{"formula": "Zr2PtSiGe", "sg": "I4/m", "xc": "N12", "atomic volume [A^3/atom]": 16.9}
{"formula": "rocksalt CdSe", "xc": "LDA", "remark": "doubtful: it includes the strain energy of another functional's geometry", "energy relative to the NiAs-type phase [meV/atom]": -34.56}
{"formula": "MnRh2Cd4", "sg": "P4/mmm", "case": "on the lattice of MnRh2Ga4", "xc": "PBEsol", "bulk modulus K [GPa]": 305}
{"formula": "MgAu2SiSe4", "sg": "I-42m", "xc": "HSE06", "computed direct band gap [eV]": 0.860, "direction-averaged hole mass mh (harmonic mean) [m_0]": 0.251}
{"formula": "Mg2SiGeO6", "sg": "C2/m", "xc": "r²SCAN", "atomic volume [A^3/atom]": 8.6}
{"formula": "Zr3NiO", "sg": "Cmcm", "case": "-1% uniaxial strain along [100]", "xc": "r²SCAN", "atomic volume [A^3/atom]": 16.0}
{"formula": "CsRbH2", "sg": "P4/mmm", "case": "-1.2% biaxial strain in the (110) plane", "xc": "PBEsol", "atomic volume [A^3/atom]": 23.5}
{"formula": "L21 TiFe2Ga", "case": "+0.75% biaxial strain in the (001) plane", "xc": "PBEsol+DMFT", "maximum dynamically screened moment of a d shell in the paramagnetic state [μ_B]": 0.657, "largest instantaneous d-electron local moment [μ_B]": 1.872, "quasiparticle mass renormalization": 1.796}
{"formula": "C4N5S3", "sg": "P-1", "xc": "r2SCAN+D3(BJ)", "atomic volume [A^3/atom]": 13.5, "measured": "volume = 13.91 Å³/atom (293 K, diffraction)"}
{"formula": "Ba3Al2GeSi", "sg": "C2/c", "xc": "PET-OMat-S (machine-learned potential)", "bulk modulus K [GPa]": 33}
{"formula": "W", "sg": "Im-3m", "case": "-0.5% uniaxial strain along [110]", "xc": "TM", "atomic volume [A^3/atom]": 15.8, "measured": "unstrained W (Im-3m): volume = 15.85 Å³/atom (diffraction)"}
{"formula": "Sr2IrCoSi2", "sg": "P-4m2", "xc": "optB88-vdW", "bulk modulus K [GPa]": 43}
{"formula": "NiAgCuAl", "sg": "Pmmm", "xc": "LDA", "N(E) within ~0.2 eV of EF [states/eV per atom]": 0.431, "average electron speed at the Fermi level [10⁵ m/s]": 5.875}
{"formula": "8H-SiC", "sg": "P63mc", "case": "+5.4% shear strain between [11-20] and [1-100]", "xc": "GFN1-xTB (tight binding)", "E(ε) − E(0) [meV/atom]": 14.05, "shear stress component [GPa]": 7.381}
{"formula": "B5AlN4P2", "sg": "R3", "xc": "GFN1-xTB (tight binding)", "atomic volume [A^3/atom]": 9.2}
{"formula": "CoGa2Al6", "sg": "P-62m", "xc": "r²SCAN", "formation energy from the elements [eV per atom]": -0.13}
{"formula": "NbWPtCu", "sg": "Pmm2", "case": "at 8 GPa", "xc": "r²SCAN", "atomic volume [A^3/atom]": 14.6}
{"formula": "Cs3Rb2AuSbP", "sg": "R3m", "xc": "PET-OMAD-S (machine-learned potential)", "lowest optical phonon frequency at Γ (imaginary shown as negative) [cm⁻¹]": 31.87}
{"formula": "Ta2O5", "sg": "Cmmm", "case": "+5.4% shear strain between [001] and [100]", "xc": "PBEsol", "E(ε) − E(0) [meV/atom]": 7.896, "shear stress component [GPa]": 3.412}
{"formula": "LaY2RhPd2Si3", "sg": "Amm2", "xc": "MACE-MPA-0 (machine-learned potential)", "atomic volume [A^3/atom]": 19.5}
{"formula": "Tl4CdHgSi2Se8", "sg": "P-42m", "case": "on the lattice of Tl4CdHgSi2Te8", "xc": "evGW0@r2SCAN", "strong optical absorption onset E_onset at 10 μm⁻¹ [eV]": 2.561, "reflectance at 589 nm [%]": 24.20, "refractive index at a wavelength of 589 nm": 2.937, "refractive index at a wavelength of 193 nm": 1.733, "k (193 nm)": 1.664}
{"formula": "Sc2Se3", "sg": "Fddd", "case": "+3% uniaxial strain along [001], other dimensions held", "xc": "HSE06", "computed VBM–CBM gap [eV]": 1.50, "measured": "unstrained Sc2Se3 (Fddd): band gap = 2.13 eV"}
{"formula": "Hf4Zn2Ga5", "sg": "P2/m", "xc": "SevenNet-l3i5 (machine-learned potential)", "formation energy from the elements [eV per atom]": -0.37}
{"formula": "VTa2SiC4", "sg": "R3m", "xc": "SevenNet-l3i5 (machine-learned potential)", "polycrystalline shear modulus in the Voigt-Reuss-Hill approximation [GPa]": 114.8, "isotropic Young's modulus in the Voigt–Reuss–Hill (VRH) scheme [GPa]": 305.1, "elastic stiffness c11 [GPa]": 425.4, "elastic stiffness c12 [GPa]": 212.2, "elastic stiffness c13 [GPa]": 226.7, "elastic stiffness c33 [GPa]": 507.4}